* Hf2SiC (space group P4/mmm, no. 123): GGA-PBEsol formation energy from the elements -0.41 eV/atom
* ordered GaP0.75As0.25 (space group Cm, no. 8): GGA-PBEsol hole effective mass (harmonic mean over directions) 0.176 mₑ, arithmetic mean of the Voigt and Reuss shear moduli 50.48 GPa, E_Hill 125.3 GPa, νH 0.241, empirical Vickers hardness estimate 7.623 GPa
* Sn4Au3Pt (space group P2/m, no. 10): LDA formation energy from the elements -0.21 eV/atom
* ordered Mg0.5Cd0.5S (space group P3m1, no. 156): GGA-PBEsol lattice parameter a 4.076 Å, cell length c 6.578 Å, theoretical density 3.523 g/cm^3, mean nearest-neighbour distance 2.469 Å, min. Cd–1NN distance 2.514 Å, longest Cd bond length in the first coordination shell 2.527 Å
* PbSi5C6 (space group P3m1, no. 156): GGA-PBE theoretical density 4.963 g/cm^3, mean nearest-neighbour distance 1.909 Å, lattice parameter a 3.197 Å, cell length c 15.86 Å, mean Pb-site bond distance (CN = 4) 2.183 Å
* ordered GaP0.2As0.8 (space group R3m, no. 160), (0001) biaxial strain, ε∥ = +1.5%, ε⊥ = 0: HSE03 calculated Eg (direct) 1.129 eV; vs experiment: unstrained GaP0.2As0.8 (alloy, F-43m): band gap 1.62 eV (300 K)
* SnHf2Sr3O9 (space group P4/mmm, no. 123): PET-OMat-S+D3(BJ) (machine-learned potential) average volume per atom 13.9 Å3/atom
* SnSe2, sheet, in-plane εxx = εyy = +6%: optB88-vdW average electron effective mass 0.39 mₑ